Task: estimate the DFT-PBE result for orthorhombic WAl (Cmmm, No. 65).
Answer: density of states within about 0.2 eV of the Fermi level 0.463 states/eV per atom and mean Fermi velocity 6.780 10⁵ m/s

Task: estimate the PET-OMat-S (machine-learned potential) result for beta-gallium(III) nitride (+1.2% biaxial strain parallel to (110)).
Answer: lowest optical phonon at the zone centre (negative if imaginary) 490.9 cm⁻¹

Task: estimate the DFT-PBE result for orthorhombic Cd4HgSe2Te3 (Imm2, No. 44) (-0.5% biaxial strain parallel to (100)).
Answer: energy relative to the unstrained cell 0.303 meV/atom and mean in-plane stress, positive in tension -0.302 GPa

Q: What does DFT-PBEsol give for cubic elemental iron (P4_132, No. 213)?
A: The volume is 10.8 Å³ per atom.
Measurements on Fe (Im-3m) find a volume of 11.64 Å³/atom (10 K, diffraction).